Simulation summary

HSE06 run on BaCd intermetallic, (110)-oriented slab, about 9 Å thick, with Y for the outermost Ba finished: theoretical band gap = 0.00 eV
GGA-PBEsol run on orthorhombic Ge₃C₂ (space group Imm2, no. 44), (110) facet, 8.1 Å film (remark: doubtful: the gap is so narrow that the bands may be crossed or inverted) finished: theoretical band gap = 0.05 eV
LDA run on SrHN (space group Cmcm), (001) surface, 16.3 Å film finished: theoretical band gap = 1.20 eV
GGA-PBEsol run on tetragonal Ti₃WNi₂ intermetallic (space group P4/mmm, no. 123), (110) facet, 6.6 Å film finished: theoretical band gap = 0.00 eV
r²SCAN run on cubic cesium chromium fluoride Cs₂CrF₆ (space group Fm3̄m, no. 225) (remark: doubtful: the run may have ended in a false, metastable or unconverged electronic or spin state) finished: theoretical band gap = 0.00 eV
HISS run on BaLa2Zn3 (space group P4/mmm) finished: theoretical band gap = 0.00 eV
HSE06 run on tetragonal Pd₈Cu intermetallic (space group I4/mmm, no. 139), (110) facet, 5.8 Å film finished: theoretical band gap = 0.00 eV
HSE06 run on sodium thallium bromide Na₂Tl₃Br₅, (100)-oriented slab, about 13 Å thick (on the ordered crystal's own axes), with In for the outermost Tl finished: theoretical band gap = 3.31 eV
TM run on Ru5AuGa6 (space group Immm), (001) surface, 6.4 Å film finished: theoretical band gap = 0.00 eV
HSE06 run on monoclinic nickel arsenide Ni₅As (space group C2/m, no. 12), (110) facet, 8.1 Å film finished: theoretical band gap = 0.00 eV
LDA run on Mg₃Ga intermetallic, (111)-oriented slab, about 12 Å thick, with In for the outermost Ga finished: theoretical band gap = 0.00 eV
HSE06 run on L12 Rh₃V, (111) facet, 6.5 Å film finished: theoretical band gap = 0.00 eV
HSE06 run on orthorhombic Li₅Cu intermetallic (space group Amm2, no. 38) finished: theoretical band gap = 0.00 eV
HSE06 run on tetragonal SrRh₂Sn₂ intermetallic (space group P4/nmm, no. 129), (100) facet, 6.8 Å film finished: theoretical band gap = 0.00 eV
r2SCAN+rVV10 run on Pt2PdB (space group Cmcm), (110) surface, 9.7 Å film finished: theoretical band gap = 0.00 eV
TASK run on ilmenite-type MgGeO3 (space group R-3), (10-11) surface, 12.3 Å film finished: theoretical band gap = 4.46 eV; vs lab value: bulk MgGeO3 (Pbca): optical gap = 5.68 eV (polycrystal, 295 K, diffuse reflectance)
HSE12s run on Rh2ZnGe (space group Fm-3m), (110) surface, 6.3 Å film finished: theoretical band gap = 0.00 eV
HSE06 run on hexagonal tantalum rhenium silicide TaReSi (space group P6̄2m, no. 189), (101̄0) facet, 11.8 Å film finished: theoretical band gap = 0.00 eV; vs lab value: bulk TaReSi (Ima2): band gap = 0 eV (a metal, no gap)
r²SCAN run on rhombohedral lanthanum bismuth sulfide La₂BiS (space group R3̄m, no. 166), (112̄0) facet, 10.9 Å film finished: theoretical band gap = 0.00 eV
HSE06 run on MnCo4Ni8 (space group C2/m), (100) surface, 7.8 Å film finished: theoretical band gap = 0.00 eV
BEEF-vdW run on Li6AgPdGa4Al6 (space group P-62m) finished: theoretical band gap = 0.00 eV
GGA-PBEsol run on Au4ZnGe (space group Fddd), (010) surface, 6.7 Å film finished: theoretical band gap = 0.00 eV
HSEsol run on tetragonal barium silver antimonide BaAg₄Sb₂ (space group P4₂/mnm, no. 136), (100) facet, 12.7 Å film finished: theoretical band gap = 0.00 eV
HISS run on tetragonal HfPd₅In₄ intermetallic (space group P4/mmm, no. 123), (110) facet, 7.0 Å film finished: theoretical band gap = 0.00 eV